First-principles data

Formula	Space group	Case	Theory	Remark	Result	observed
monoclinic Ge1 La3 Se2	C2/m	Ge-site Si, site fraction 1/5	r²SCAN+SOC	-	density of electronic states g(E) within roughly 0.4 eV on either side of the Fermi level 0.351 states/eV per atom	-
orthorhombic Au1 Pt1	Cmmm	(100) face, 6.9-Å-thick slab	r²SCAN	-	density of electronic states g(E) within roughly 0.2 eV on either side of the Fermi level 0.758 states/eV per atom	-
trigonal Pt2 S1 Se7 Ti2	P3m1	-	optB88-vdW	-	density of electronic states g(E) within roughly 0.4 eV on either side of the Fermi level 0.352 states/eV per atom	-
Hf6TiN7	I4/mmm	C substituting for N (site 3 of 4), 14.3% C	MS0	-	density of electronic states g(E) within roughly 0.4 eV on either side of the Fermi level 0.309 states/eV per atom	-
tetragonal Nb5 Se4	I4/m	-	MVS	-	density of electronic states g(E) within roughly 0.2 eV on either side of the Fermi level 0.528 states/eV per atom	-
AgGa2S3I	Cm	P substituting for S (next to 2 Ag and 2 Ga), 1 in 15	r²SCAN	doubtful	calculated largest energy gap near the Fermi level 0.855 eV	-
PdCo3SiGe3	Cm	(010) surface, 7.1 Å film	PBEsol	-	vacuum work function 4.74 eV	-
tetragonal Ag4 Cu3	I4/mmm	(001) face, 12.6-Å-thick slab	SCAN+rVV10	-	density of electronic states g(E) within roughly 0.2 eV on either side of the Fermi level 0.268 states/eV per atom	-
hexagonal N7 Ta3 W4	P-6m2	N-site C (site 4 of 4), 14.3% C doping	r²SCAN+SOC	-	density of electronic states g(E) within roughly 0.4 eV on either side of the Fermi level 0.322 states/eV per atom	-
rhombohedral Bi1 Hf1 Te1	R-3m	sheet, 3-layer stack	r²SCAN+D3(BJ)	-	average nearest-neighbour interatomic distance 2.905 angstrom; geometric thickness (center to center of the outermost atoms) 18.73 angstrom; mean layer spacing 7.361 angstrom	-
tetragonal Nb4 Ti1	I4/m	-	r²SCAN+SOC	-	density of electronic states g(E) within roughly 0.4 eV on either side of the Fermi level 1.410 states/eV per atom	-
wolframite-type NiMoO4	-	Ni-site Nb, site fraction 1/4	HSE06	not the ground state; doubtful	calculated largest energy gap near the Fermi level 1.276 eV; calculated E_gap (HOMO-LUMO) 0.000 eV; total spin magnetic moment of the cell 3 μB; max. atomic spin moment m_s 1.683 μB	undoped NiMoO4 (P2/c): band gap = 1.7 eV (polycrystal, 295 K, optical reflectance edge)
trigonal Ca2 Ru1 Zn6	P-3m1	(0001) face, 17.4-Å-thick slab	LDA	-	vacuum work function 3.38 eV	-
rhombohedral Cd1 Hg3 S2 Te2	R3m	-	r²SCAN	-	V/N 30.5 Å³/atom	-
TaW3S4Se4	Pm	Nb substituting for W (site 3 of 3), 1 in 6	r²SCAN+D3(BJ)	-	lattice parameter along the a axis 5.705 angstrom; b-axis lattice constant 3.299 angstrom; unit-cell parameter c 12.68 angstrom; ⟨d_NN⟩ (dopant site, 6-fold coordination) 2.510 angstrom; ΔV_atom/V_atom 1.030 %	-
monoclinic Se4 Sn2 Te2 Zr1	Cm	-	HSE06+D3(BJ)	-	calculated band gap 0.00 eV	-
L12 Pt3Ag	Pm-3m	Al substituting for Pt, 1 in 24	r²SCAN-L	doubtful: it includes the strain energy of another functional's geometry	substitution energy -1.84 eV	-
tetragonal Ge2 La1 Mg1 Ru2	P4mm	Ru-site Ni, site fraction 1/8	HSEsol	-	density of electronic states g(E) within roughly 0.4 eV on either side of the Fermi level 0.346 states/eV per atom	-
trigonal Br1 Sb1 Te1	P3m1	-	rVV10	-	Hill-averaged shear modulus G_H 14.48 GPa; E_Hill 36.91 GPa; elastic stiffness c11 56.65 GPa; elastic stiffness c12 16.70 GPa; elastic stiffness c13 17.57 GPa; elastic stiffness c33 34.87 GPa	-
tetragonal Pb4 S1 Se2 Te1	P4/mmm	(110) face, 12.3-Å-thick slab	HSE06	-	calculated band gap 1.23 eV	-
tetragonal Cu1 Ga4 Pt1	P4/mmm	-	SevenNet-l3i5 (machine-learned potential)	-	B_0 77 GPa	-
monoclinic Ge3 Ta1 Ti4	C2/c	Ge-site As (next to 2 Ge and 8 Ti), site fraction 1/12	r²SCAN	-	substitution energy -0.43 eV	-
orthorhombic Al1 Ga4 Y1	Pmma	neutral Al on the Ga site (next to 1 Al, 8 Ga and 3 Y), 48-atom supercell, elemental reference states	HSE06	doubtful: it includes the strain energy of another functional's geometry	E_form 0.08 eV	-
triclinic B7 W6 Zr1	P-1	dopants close together	HSE12	-	density of electronic states g(E) within roughly 0.4 eV on either side of the Fermi level 0.277 states/eV per atom	-